According to r2SCAN, a rock-salt germanium carbide(001) slab (10.8 Å thick film) has a work function of 4.57 eV.
According to PBE, Ti_Hf in HfPtSi (Pnma, #62) (sublattice concentration 1/8) has a lattice constant a of 6.577 Å, a lattice constant b of 3.894 Å, a lattice constant c of 7.560 Å, a mean distance from the doped site to its 15 nearest neighbours of 3.025 Å and a change in volume per atom of -0.888 %.
At the WC level, a neutral Li vacancy (site 1 of 2) in LiO (P-62m) (36-atom cell) shows a computed widest gap near the Fermi level of 1.893 eV and a computed gap between filled and empty levels of 0.000 eV. Experiment gives undoped LiO (P63/mmc) an optical gap of 3.0 eV (powder, 295 K, UV/Vis diffuse reflectance).
According to r2SCAN, Re substituting for Mo in a sheet of MoS2 (1 in 12) has a work function of 4.27 eV.
According to GW (G₀W₀@PBE), ordered In0.5Ga0.5AlS3 (Pm, #6) has a computed band gap of 2.76 eV.
At the SCAN level, CaInPd2Sr (Cc, #9) (remark: doubtful: it includes the strain energy of another functional's geometry) shows a formation energy of -0.78 eV/atom.
According to PBE, ordered Cs0.5K0.5Br (R-3m, #166) has a lattice constant a of 4.962 Å, a lattice constant c of 24.54 Å, a density of 3.159 g/cm³, a mean distance to the nearest neighbour of 3.464 Å and a shortest distance between two atoms of 3.405 Å.
According to PBE+D3(BJ), the (11-20) surface of In2PAs (R3m) (10.6 Å film) has an electron affinity of 3.93 eV.
At the r2SCAN level, V_O (q = 0) (3-fold site) in ordered Ba0.5Ca0.5TiO3 (Amm2, #38) (30-site supercell) shows a mean outward shift of the defect site's first shell of neighbours of -0.004 Å and a largest shift of a host atom of 0.258 Å.
According to PET-MAD-S 1.6 (machine-learned potential), AsBGaSb (R3m, #160) (remark: without LO-TO splitting) has a highest zone-center phonon frequency of 615 cm-1.
According to optB86b-vdW, the (110) surface of Hf (Fm-3m) (4.7 Å film) (remark: doubtful: it includes the strain energy of another functional's geometry) has a surface energy of 2.00 J/m2.
At the PBE level, MnP-type cobalt arsenide shows a density of states within about 0.2 eV of the Fermi level of 0.621 states/eV per atom, a spin polarisation near the Fermi level of 11.82 % and a largest spin moment on one atom of 0.247 μB.
According to PBE, AlBCaO6Sn (R3, #146) has a mean electron effective mass of 0.52 m_e.
At the r²SCAN+D3(BJ)-ATM level, S_I (site 2 of 2) in β-bismuth monoiodide (sublattice concentration 1/12) (remark: doubtful: it includes the strain energy of another functional's geometry) shows a substitution energy of 0.95 eV.
At the MACE-MPA-0 (machine-learned potential) level, Mg2Ag5 (C2/m) shows a bulk modulus of 70 GPa.
According to PBE, IrSi2Ta (Pmn2_1, #31) has a lattice constant a of 4.119 Å, a lattice constant b of 5.598 Å, a lattice constant c of 5.029 Å, a density of 12.30 g/cm³, a mean distance to the nearest neighbour of 2.541 Å and a shortest distance between two atoms of 2.515 Å.
At the PBEsol level, an ordered Ga0.2Al0.8P0.8As0.2(11-20) slab (R3m, #160) (5.8 Å thick film) shows an ionization energy of 5.54 eV.
According to HSE06, an ordered Sc0.5In0.5N(110) slab (P4/mmm, #123) (6.9 Å thick film) has a computed band gap of 0.48 eV.
At the PBEsol level, V_Pt (q = 0) in B20 AlPt (P2_13, #198) (Pt-rich case, periodic cell with 32 atoms) shows a formation energy of 2.20 eV.
According to vdW-DF-C09, P_Se (site 2 of 3) in ordered TlGaS0.5Se1.5 (P3m1, #156) (16.7% P substitution) (remark: doubtful) has a net spin moment of the cell of 0.224 μB and a largest spin moment on one atom of 0.099 μB.
At the r²SCAN+rVV10 level, V_Li (q = 0) (6-fold site) in lithium chromate (Li2CrO4) (Cmcm, #63) (28-site supercell) (remark: doubtful) shows a net spin moment of the cell of 0.988 μB.
According to RPBE, a neutral Zn vacancy (site 3 of 5) in MgZn5O6 (P3m1) (36-atom cell) (remark: doubtful: the moment doesn't fit the electron count, so bands are partly filled on this k-mesh) has a net spin moment of the cell of 1.813 μB and a largest spin moment on one atom of 0.385 μB.
At the PBEsol level, Ga_Mg in ordered Mg0.75Zn0.25O (Pm-3m, #221) (sublattice concentration 1/12) (remark: doubtful) shows a net spin moment of the cell of 0.316 μB and a largest spin moment on one atom of 0.029 μB.
According to SevenNet-l3i5 (machine-learned potential), GaIn2O8ScZn2 (Pm, #6) has a bulk modulus of 146 GPa.
According to PBE+D3(BJ), 2H-gallium(II) sulfide has a lattice constant a of 3.591 Å, a lattice constant c of 15.45 Å, a density of 3.920 g/cm³, a mean distance to the nearest neighbour of 2.341 Å and a mean spacing of the layers of 7.723 Å. Measurements on GaS (P63/mmc) find a = 3.586 Å (GaS type) and a density of 3.8 g/cm³ (hexagonal, 298 K).
According to rVV10, Br_Se (next to 2 Nb and 1 W) in NbS3SeW (P1, #1) (sublattice concentration 1/4) has a substitution energy of -0.61 eV.
At the HSE06 level, the (010) surface of SnS (Pnma) (8.1 Å film) shows an ionization energy of 5.50 eV. In experiments on SnS (Pnma), the ionisation energy is 4.71 eV (single crystal, 300 K, XPS).
At the revPBE level, a sheet of ordered Mo0.5W0.5Te2 shows a density of states within about 0.4 eV of the Fermi level of 0.247 states/eV per atom.
At the r2SCAN level, SrPt2 (Fd-3m) shows a density of states within about 0.4 eV of the Fermi level of 0.530 states/eV per atom.
At the PBEsol level, the (001) surface of BaSi (Cmcm) (8.2 Å film) shows a work function of 2.48 eV.
According to PBE+D3(BJ), a CuPt-ordered Ga0.5Al0.5As(11-20) slab (6.1 Å thick film) has an ionization energy of 5.17 eV.
According to PBEsol, S_N (next to 3 Al and 1 Ga) in ordered Ga0.5Al1.5NAs (R3m, #160) (sublattice concentration 1/8) has a lattice constant a of 3.595 Å, a lattice constant c of 35.85 Å, a mean distance from the doped site to its 4 nearest neighbours of 2.440 Å and a change in volume per atom of 5.464 %.